DFT results

KBiCl4, sheet by HSE06@PBE → calculated band gap Eg 3.6 eV
SnC (P6_3mc, #186) by GGA-PBE → me* 0.10 m_e
ordered Ca0.5Sr0.5O2 (C2/m, #12) by GGA-PBEsol → bulk modulus K 80 GPa
YRu3SnSi (P-6m2), +2.4% biaxial strain in the (0001) plane by PET-OMat-S (machine-learned potential) → total energy per atom referenced to zero strain 12.59 meV atom⁻¹, average of the two in-plane principal stresses (tension taken as positive) 4.413 GPa
Pb2ScAu (Fm-3m, #225) by LDA (remark: without LO-TO splitting) → highest Γ-point phonon frequency 139 cm^-1
TlAgSr2O4 (P4/mmm, #123) by GGA-PBE → ΔHf -1.4 eV atom⁻¹
Al5Ta (R-3c, #167) by PET-OMat-S (machine-learned potential) → mean atomic volume 16 Å³/atom
ordered MoS0.75Se1.25 (P3m1, #156), ordering with P3m1 symmetry, 15% of pairs unlike by GFN1-xTB (tight binding) (remark: doubtful: it relaxed to a cell whose proportions differ from the given one's by over 8%) → calculated min. direct gap 0.695 eV
ordered W0.75Mo0.25O3 (Amm2, #38) by PBE+U → calculated band gap Eg 0.5 eV
Co4CaO8 (R-3m, #166) by GGA-PBEsol (remark: doubtful) → mean density of states in a window of roughly ±0.4 eV centred on EF 0.562 states/eV per atom
TaTiSi2 (P-6m2, #187), ε_[001] = +2.4%, uniaxial by GGA-PBEsol → frequency of the lowest Γ-point optical mode (negative values denote imaginary frequencies) 135.2 cm^-1
InTe (Fm-3m), at 4.5 GPa by GGA-PBE → mean atomic volume 28 Å³/atom; vs measured: InTe (Fm-3m) at ambient pressure: volume 29.22 Å³/atom (diffraction)
Y2GeSiO7 (Cm), -0.75% uniaxial strain along [001] by GGA-PBE → mean atomic volume 14 Å³/atom
CrWO6 (Fm-3m, #225) by GGA-PBE (remark: doubtful) → mean atomic volume 13 Å³/atom
fluorite-type Al2Cu (Fm-3m), +3% biaxial strain in the (001) plane by GGA-PBEsol → mean atomic volume 16 Å³/atom; vs measured: unstrained Al2Cu (I4/mcm): volume 14.96 Å³/atom (diffraction)
NiRhCo2 (R-3m) by GGA-PBEsol (remark: doubtful) → net magnetic moment μ 1.2 μB per atom
orthorhombic NbPO5 (Pnma, #62), ε_[100] = -1%, uniaxial by GGA-PBEsol → calculated min. direct gap 2.381 eV
GaTiLa2O6 (P4/mmm, #123) by GGA-PBE (remark: doubtful: it includes the strain energy of another functional's geometry) → ΔHf -2.8 eV atom⁻¹
NbW4C5 (I4/mmm, #139) by PET-OMat-S (machine-learned potential) → mean atomic volume 11 Å³/atom
SnPbSb2 (R3m, #160), at a pressure of 1 GPa by PBE+D3(BJ) → volumetric strain -3.634 %
ordered Hf0.25Ti0.75O2 (Cmmm, #65), -0.5% biaxial strain parallel to (001) by LDA → calculated band gap Eg 1.9 eV
SrGdCuO4 (I4mm) by MACE-MPA-0 (machine-learned potential) → bulk modulus K 134 GPa
ordered W0.5Mo0.5Se2, two-dimensional (2D) nanosheet by r²SCAN → electron affinity 3.9 eV
CuMgCaS3 (P-62m, #189) by GGA-PBEsol (remark: doubtful: it includes the strain energy of another functional's geometry) → energy difference ΔE with respect to the P-6 ordered configuration 6.327 meV atom⁻¹
AgSbI4 (P3m1) by LDA → elastic stiffness coefficient c44 8.84 GPa, Poisson's ratio (Hill) 0.401
AlSc2YN4 (R-3m, #166) by MACE-MPA-0 (machine-learned potential) → ΔHf -1.6 eV atom⁻¹
MgCdSSe (Pmm2) by LDA → mean atomic volume 25 Å³/atom
3C-SiC, under biaxial strain of +3% in the (111) plane, other dimensions fixed by PBE+D3 → calculated band gap Eg 1.2 eV; vs measured: unstrained SiC (β (cubic, 3C), F-43m): band gap 2.3 eV
BiCuH4 (Cmmm, #65) by rev-vdW-DF2 → volumetric mass density 6.733 g/cm^3, avg. NN distance rNN 1.781 Å, lattice parameter a 6.365 Å, unit-cell edge length b 7.041 Å, unit-cell parameter c 3.044 Å, mean distance d_avg of the 2 nearest atoms from the Bi site 2.170 Å
MoWVS6, two-dimensional (2D) nanosheet, with the lattice vectors of NbWMoS6 by LDA → mean density of states in a window of roughly ±0.2 eV centred on EF 0.366 states/eV per atom
AlGa5P6 (P3m1, #156), +1% biaxial strain parallel to (0001) by GGA-PBE → total energy per atom referenced to zero strain 2.399 meV atom⁻¹, average of the two in-plane principal stresses (tension taken as positive) 1.803 GPa
KB2C6 (Amm2, #38), ε_[010] = +0.5%, uniaxial by GGA-PBE → mean density of states in a window of roughly ±0.2 eV centred on EF 0.230 states/eV per atom, stress along the uniaxial loading direction (positive for tension) 1.554 GPa